Simulation summary

The (11-20) surface plane of intermetallic TiRh (R-3m) (8.8 Å thick layer) was studied in DFT (PBE), where its density of electronic states g(E) within roughly 0.2 eV on either side of the Fermi level equals 1.068 states/eV per atom. A sheet of GeSb2SeTe3 (R3m) (1 layer) was studied in HSE06 hybrid DFT, where its theoretical band-gap energy equals 0.45 eV. GeS (R3m) was studied in DFT (PBEsol), where its theoretical largest energy gap near the Fermi level equals 0.236 eV and its theoretical occupied-unoccupied gap equals 0.236 eV. In experiments on GeS (Pnma), the band gap is 1.65 eV. Within DFT-LDA, intermetallic NiCu3 (C2/m) is found to have a length of lattice vector a of 4.262 Å, a unit-cell parameter b of 2.467 Å, a unit cell dimension c of 8.205 Å, a volumetric mass density of 9.749 g cm⁻³, an average nearest-neighbor distance ⟨dNN⟩ of 2.453 Å and a mean nearest-neighbour (NN) distance of copper for a coordination number of 12 of 2.470 Å. Within HSE03, InGa2As3 (indium gallium arsenide) (I-4m2) is found to have a theoretical band-gap energy of 0.73 eV. intermetallic ThCoPb (P-62m) was studied in DFT (PBEsol), where its density of electronic states g(E) within roughly 0.4 eV on either side of the Fermi level equals 0.528 states/eV per atom. The neutral O vacancy in ferroelectric lithium tantalate (R3c) (40-atom supercell, referenced to the pure elements) was studied in DFT (PBE), where its formation energy E_f equals 6.38 eV. vacancy-ordered double perovskite cesium tin(IV) iodide was studied in PET-MAD-S 1.6 (machine-learned potential), where its average volume per atom equals 44.9 Å3/atom. When Cs2SnI6 (Fm-3m) is measured, the volume is 43.67 Å³/atom (293 K, diffraction).